DFT results

NbSSe, isolated sheet | DFT-PBE | workfunction 5.82 eV
ZnSiO3 [C2/m] | DFT-PBEsol | computed smallest valence-to-conduction band gap at the same k-point 2.872 eV
CSi3 [R3m], In_{Si} (next to 3 C), 1 in 21 | DFT-PBE | substitutional energy -0.37 eV
Sr2MoRuO6 (100) [I4/m], 11.2 Å film | DFT-PBE | surface energy σ 1.14 J/m2
PdNiBiSb (11-20) [P3m1], 4.1 Å film | DFT-PBE | mean nearest-neighbour (NN) spacing 2.547 Å | extent of the slab's atomic coordinates along the surface normal 2.756 Å | separation of the closest pair of atoms 2.485 Å
CsI3 (010) [Pnma], 6.8 Å film | PBE0@PBE | computed band gap Eg 3.52 eV [lab value: bulk CsI3 (Pnma): band gap 1.79 eV (single crystal)]
ZrHfSe4 [I-4m2] | DFT-PBEsol | V/N 25.3 Å3/atom
AgInSe2 (100) [P4/nmm], 7.9 Å film | PET-MAD-S 1.6 (machine-learned potential) | surface energy σ 0.38 J/m2
HfNbO4 (001) [I4_1/a], 7.8 Å film | DFT-PBE | surface energy σ 0.87 J/m2
CaCl2 [Fm-3m] | DFT (r2SCAN) | cell parameter a 6.704 Å
TiMoN2 (11-20) [P-6m2], 7.1 Å film | DFT (LDA) | near-Fermi-level density of states (DOS, window half-width ≈ 0.2 eV) 0.779 states/eV per atom
Li2AgCd [F-43m], (100) surface, 6.9 Å film | DFT-PBEsol | mean nearest-neighbour (NN) spacing 2.700 Å | extent of the slab's atomic coordinates along the surface normal 4.613 Å | separation of the closest pair of atoms 2.649 Å
PtPdSi2 (010) [Pmc2_1], 18.0 Å film | DFT-PBEsol | surface energy σ 2.26 J/m2
Re3Se4Cl [P-1], isolated sheet, 1 layer | r²SCAN+rVV10 | E_vac − E_CBM 5.29 eV
InAlO3 [C2/m] | DFT-PBEsol | cell parameter a 12.84 Å | lattice parameter b 3.172 Å | unit cell dimension c 5.924 Å | density ρ 5.325 g/cm3 | mean nearest-neighbour (NN) spacing 1.843 Å | cell angle beta (conventional cell) 101.2 degrees
InGa3Te2SeS, sheet | DFT-PBE | computed band gap Eg 1.15 eV
NbReSi [P-62m], (10-10) surface, 17.7 Å film | DFT (r2SCAN) (remark: doubtful: it includes the strain energy of another functional's geometry) | surface energy σ 2.69 J/m2
2H-WTe2 [P6_3/mmc] | hybrid DFT (HSE06) | computed smallest valence-to-conduction band gap at the same k-point 1.462 eV
WMo [Cmmm] | vdW-DF | near-Fermi-level density of states (DOS, window half-width ≈ 0.2 eV) 0.550 states/eV per atom
ZrO2 [P4_2/nmc], under -0.5% of biaxial strain in the (001) plane | DFT-PBEsol | computed largest gap near EF 4.034 eV | computed occupied-unoccupied gap 4.034 eV [lab value: unstrained ZrO2 (tetragonal, P42/nmc): band gap 5.8 eV]
RuCo2NiSi8 [Cmmm] | PET-OMat-S (machine-learned potential) | V/N 13.6 Å3/atom
NaYBi [I4/mmm], Mg_{Bi}, 25% Mg | DFT (r2SCAN) | near-Fermi-level density of states (DOS, window half-width ≈ 0.4 eV) 0.598 states/eV per atom
HgZnS2 [P3m1], (11-20) surface, 8.0 Å film | DFT-PBE | computed band gap Eg 1.50 eV
Ga2SeS [C2/m] | rev-vdW-DF2 | average electron effective mass 0.14 m_e